Calculated properties

compound; space group; case; experiment; theory; remark; result
PZO (PbZrO3); #38; -; "a = 4.134, b = 5.89, c = 5.897 Å (diffraction, on the paper's own axes); PbZrO3 (Pbam): density = 8.3 g/cm³"; PBEsol; -; "unit cell dimension a 4.118 Å; lattice parameter b 5.864 Å; lattice parameter c 5.995 Å; crystal density 7.947 g/cm3; ⟨dNN⟩ 2.097 Å; shortest bond length from Pb to its first coordination sphere 2.356 Å"
InAlSn4As2; P-6m2; -; -; PBEsol; -; cell volume per atom 24.7 Å3/atom
SbGaSe2Te; -; 2D form, under an in-plane biaxial strain of +1%; -; r2SCAN; -; theoretical smallest valence-to-conduction band gap at the same k-point 1.024 eV
Bi2Sb2SeTe5; #160; -; -; MACE-MPA-0+D3(BJ) (machine-learned potential); -; E_form -0.23 eV atom⁻¹
SnGeSi2O8; #6; -; -; PBEsol; -; hole effective mass (harmonic mean over directions) 1.368 m_e
cubic LAO; -; -; volume = 11.08 Å³/atom (diffraction); r2SCAN; -; cell volume per atom 10.8 Å3/atom
fluorite-type titanium hydride; -; uniaxial [111] strain of +2.4%; -; LDA; without LO-TO splitting; highest optical phonon frequency at Γ 1373 cm^-1
AlIn5As6; Cm; -1% uniaxial strain along [010]; -; PBEsol; -; cell volume per atom 27.0 Å3/atom
lithium bismuthate (LiBiO3); #148; -; LiBiO3 (Pccn): optical gap = 1.7 eV (diffuse reflectance); PBEsol; -; theoretical band gap 1.28 eV
PbGe2 (lead germanide); #187; -; -; PET-MAD-S 1.6 (machine-learned potential); -; compression modulus 49 GPa
Li4AlGa3O8 (lithium aluminum gallium oxide); #164; -; -; PBE; -; E_form -1.97 eV atom⁻¹
Pt-Cu-Zn compound Pt2CuZn; #225; -; -; PBEsol; doubtful; electronic density of states near the Fermi level (within about 0.2 eV) 0.173 states/eV per atom
SiCO4; Cmmm; -; -; LDA; -; conduction-band effective mass 0.54 m_e
ordered In0.25Ga0.75Se; #156; -; -; HSE06; -; theoretical band gap 1.35 eV
rock-salt lithium chloride; #225; -; volume = 17.00 Å³/atom (diffraction); r2SCAN; -; cell volume per atom 16.8 Å3/atom
rock-salt cadmium telluride; #225; -; CdTe (F-43m): volume = 34.01 Å³/atom (diffraction); LDA; -; cell volume per atom 26.6 Å3/atom
Hg2CdSTe2; #44; -; -; PBEsol; -; lowest Γ-point phonon frequency excluding acoustic modes (imaginary reported as negative) 15.51 cm^-1
Cd2SeTe; P3m1; +2.25% biaxial strain in the (0001) plane, other dimensions held; -; bond-order (force field); -; "strain energy 9.834 meV per atom; average of the two in-plane principal stresses (tension taken as positive) 2.146 GPa"
SnCdO2 (tin cadmium oxide); #8; -; -; rev-vdW-DF2; -; E_form -1.17 eV atom⁻¹
rhombohedral cadmium metastannate; -; uniaxial [0001] strain of +3%; -; LDA; -; conduction-band effective mass 0.18 m_e
NaHTeO4; #14; -; -; MACE-MPA-0 (machine-learned potential); -; cell volume per atom 15.1 Å3/atom
Nb3TaCN2; #107; at p = 6 GPa; -; PBE; -; "unit cell dimension a 4.391 Å; lattice parameter c 8.679 Å; crystal density 9.917 g/cm3; ⟨dNN⟩ 2.141 Å; avg. NN distance at the Ta site (5 neighbors) 2.178 Å"
ZrN; P63/mmc; -1.5% biaxial strain in the (0001) plane; unstrained ZrN (phase not stated): band gap = 0 eV (metallic, no gap); r2SCAN; -; theoretical band gap 0.00 eV
Pt-Cd-Sn compound Pt3Cd3Sn2; #6; -; -; PBEsol; -; "unit cell dimension a 5.703 Å; lattice parameter b 4.320 Å; crystal density 12.58 g/cm3; ⟨dNN⟩ 2.712 Å; β angle of the conventional unit cell 92.27 °; shortest bond length from Pt to its first coordination sphere 2.639 Å"